Within DFT-r2SCAN, cubic V4SiSe4S4 (F-43m) is found to have a volume of 19.7 Å³/atom.

π-gadolinium borate (C2/c) was studied in DFT-r2SCAN, where its volume equals 11.3 Å³/atom. In experiments on it, the volume is 11.34 Å³/atom (293 K, diffraction).

rhombohedral Ti3AgSe6 (R-3) was studied in DFT-PBEsol, where its volume equals 20.9 Å³/atom.

Within DFT-r2SCAN, rhombohedral InHgPSe (R3m) is found to have a volume of 27.4 Å³/atom.

Within DFT-r2SCAN, orthorhombic MoYN3 (Pna2_1) is found to have a volume of 12.2 Å³/atom.

monoclinic InCs6As3 (P2_1/m) was studied in r2SCAN+rVV10, where its volume equals 39.0 Å³/atom. Experiment gives it a volume of 39.83 Å³/atom (diffraction).

tetragonal GaCaN (P4/nmm) was studied in DFT-r2SCAN, where its volume equals 15.9 Å³/atom. Experimentally, it has a volume of 16.05 Å³/atom (diffraction).

Within DFT-r2SCAN, orthorhombic Ga3Mn5Ge2 (Cmcm) is found to have a volume of 15.3 Å³/atom.